ZrGe2 in P6222, on the lattice of TiGe2 / r2SCAN / mean density of states in a window of roughly ±0.2 eV centred on EF 0.359 states/eV per atom
rutile stannic oxide, ε_biax = -1.5% in the (100) plane / WC / mean atomic volume 12.5 Å^3/atom; vs observed: unstrained SnO2 (P42/mnm): volume = 11.91 Å³/atom (diffraction)
C15 ZrCr₂ / LDA / mean density of states in a window of roughly ±0.2 eV centred on EF 0.665 states/eV per atom
La₄SbTe₃ in No. 65 / PET-MAD-S 1.6 (machine-learned potential) / formation enthalpy -1.80 eV/atom
AgCu₃Zn₄ in No. 123 / PET-OMat-S (machine-learned potential) / lowest ω_opt(Γ) (< 0 if imaginary) 83.98 cm-1
BeAg2F4 in I-42m / PBEsol / strong-absorption onset (α = 10 μm⁻¹) 4.259 eV / optical reflectivity at a wavelength of 589 nm 7.928 % / n(589 nm) 1.783 / imaginary refractive index (589 nm) 0.026 / n(193 nm) 1.625 / imaginary refractive index (193 nm) 0.647
Sc₂C (discandium carbide) in No. 164, at 8 gigapascals / r2SCAN / a 3.247 Å / lattice parameter c 5.464 Å / mass density 3.392 g/cm3 / average nearest-neighbor distance 2.245 Å / minimum first-shell coordination distance d_min of C 2.245 Å / longest C–neighbour distance in the first coordination sphere 2.245 Å
SrCuSn in No. 194 / HISS+SOC / mean density of states in a window of roughly ±0.2 eV centred on EF 0.506 states/eV per atom
V3CAs in Cmcm / HSE06 / calculated E_gap 0.00 eV
PuAl₃ in No. 221, ε_biax = +1.5% in the (001) plane / PBEsol / magnetic moment 0.00 μ_B/atom
α-ThSi2-type lanthanum disilicide / PBEsol / mean density of states in a window of roughly ±0.2 eV centred on EF 0.515 states/eV per atom
TiMnRhGe in No. 216 / PBEsol / mean atomic volume 12.9 Å^3/atom